Simulation summary

compound, space group, case, functional, result, experiment
Si7Ge, P-43m, -1.2% biaxial strain in the (001) plane, r²SCAN, volume 20.1 Å³ per atom, -
magnesium chromium oxide (MgCr2O4), No. 141, -, PBEsol, calculated smallest direct gap 1.377 eV, MgCr2O4 (Fd-3m): band gap = 2.98 eV (nanostructure)